Calculated properties

Crystal, Space group, Theory, Remark, Formation energy from the elements [eV atom⁻¹], observed
AuAg2Sb, P3m1, r2SCAN, -, 0.16, -
Bi4S3Te3, Immm, revPBE+D3(BJ), doubtful: it includes the strain energy of another functional's geometry, -0.11, -
monoclinic Al2GaInO6, Cm, PBE+D3(BJ), -, -2.26, -
RuMoSi4, P4/mmm, PBEsol, -, -0.28, -
tetragonal Zr3HfS8, I-42m, optB86b-vdW, doubtful: it includes the strain energy of another functional's geometry, -1.53, -
orthorhombic SrBeF4, Pmmn, SevenNet-l3i5 (machine-learned potential), doubtful: it includes the strain energy of another functional's geometry, -3.63, -
hexagonal SnAgNa, P6_3/mmc, TPSS, doubtful: it includes the strain energy of another functional's geometry, -0.10, -
Ga2PCl, R3m, PET-MAD-S 1.6 (machine-learned potential), doubtful: it includes the strain energy of another functional's geometry, -0.40, -
orthorhombic MoW2O9, Cmmm, r2SCAN, doubtful: it includes the strain energy of another functional's geometry, -2.15, -
monoclinic Ga7Ni2Mn3, C2/c, PBE, -, -0.09, -
tetragonal AlGaFePd, P4mm, PBE, doubtful: it includes the strain energy of another functional's geometry, -0.47, -
monoclinic TiNi6Ir2Si3, Pm, LDA, doubtful: it includes the strain energy of another functional's geometry, -0.59, -
tetragonal ZrSrO3, -, LAK, doubtful: it includes the strain energy of another functional's geometry, -3.64, "ZrSrO3 (orthorhombic perovskite, Pnma): formation enthalpy -1768 kJ/mol, or -3.664 eV/atom (powder, 298.15 K, emf third-law analysis combined with binary oxide data)"
Hg2Zn2SeTe3, Pm, PET-OMAD-S (machine-learned potential), -, -0.28, -
monoclinic NiPtCo2Si4, Pm, SCAN, doubtful: it includes the strain energy of another functional's geometry, -0.59, -
orthorhombic TiPbS4, Cmmm, PBEsol, -, -0.52, -
hexagonal GeSiO4, P-6m2, r2SCAN, -, -2.34, -
hexagonal Ru4GeSi, P-6m2, LDA, doubtful: it includes the strain energy of another functional's geometry, -0.01, -
hexagonal Ni2AsSb, P-6m2, PBE+D2, -, -0.22, -
monoclinic AlGa2As2Sb, Cm, PW91, doubtful: it includes the strain energy of another functional's geometry, -0.32, -
monoclinic Pt5NiGeSi5, Pm, PBE, -, -0.52, -
DyV3B4O12, R32, PBE+U, -, -2.91, -
monoclinic SnHfMg4O8, C2/m, PBEsol, -, -2.74, -
Zn2SnGeO6, R3, PBE+D3, doubtful: it includes the strain energy of another functional's geometry, -1.58, -